Computed values

Calculations on C₆Br₄O₆Ru₂ in C2/m (under +1.2% shear between [100] and [010]) with r²SCAN0+SOC yield a calculated energy gap of 4.46 eV. With DFT-PBEsol, we obtain for CsSiS3 in P-1 an enthalpy of formation of -0.93 eV atom⁻¹. Calculations on rock-salt YN in Fm-3m (-0.8% biaxial strain in the (110) plane) with hybrid DFT (HSE06) (remark: without LO-TO splitting) yield a maximum zone-center phonon frequency (no LO-TO splitting) of 238 cm-1. With hybrid DFT (HSE06), we obtain for TiO₂(B) (under uniaxial strain of -1% in the [100] direction) a calculated min. direct gap of 4.569 eV. Measurements on unstrained TiO2 (anatase, I41/amd) find a smallest direct gap of 3.5 eV. With DFT (r2SCAN), we obtain for WPt₂S₄Te₂ in C2/m (remark: doubtful: a missing or small moment may come from starting with too little spin, or none) a density of states within about 0.2 eV of the Fermi energy of 0.736 states/eV per atom. Calculations on alpha-MnSO₄ (-3.6% (001) biaxial strain) with DFT-PBEsol yield a lowest zone-center optical phonon frequency (negative if imaginary) of -26.65 cm-1. With PET-OMat-S (machine-learned potential), we obtain for ordered In₀.₇₅Ga₀.₂₅As₀.₅Sb₀.₅ in Pmm2 an atomic volume of 31.4 A^3/atom. With LDA (VWN), we obtain for Ta3Fe5 in Cmmm a total magnetic moment per atom of 0.37 Bohr magnetons per atom. With PET-MAD-S 1.6 (machine-learned potential), we obtain for TiIrSi in Pnma an atomic volume of 14.5 A^3/atom. With DFT-PBEsol, we obtain for monoclinic AgCNS (under +4.5% shear between [100] and [010]) (remark: doubtful: it relaxed to a cell whose proportions differ from the given one's by over 8%) a calculated energy gap of 2.21 eV. In experiments on AgCNS (C2/c), the band gap is 3.4 eV (powder, nanostructure, diffuse reflectance). Calculations on Co₄Pd₃ in I4/mmm with DFT-PBEsol yield a density of states within about 0.2 eV of the Fermi energy of 0.936 states/eV per atom, a spin polarization near the Fermi level of -61.72 % and a maximum local spin moment of 1.801 μB. With PET-OMat-S (machine-learned potential), we obtain for CrMn₂Cu in Fm3̄m (remark: doubtful: the cell is unstable against strain in DFT) a G_Hill of 35.36 GPa, an E_Hill of 92.36 GPa, a second-order elastic constant C11 of 89.15 GPa, a second-order elastic constant C12 of 74.41 GPa, a second-order elastic constant C44 of 85.75 GPa and a VRH Poisson's ratio of 0.306.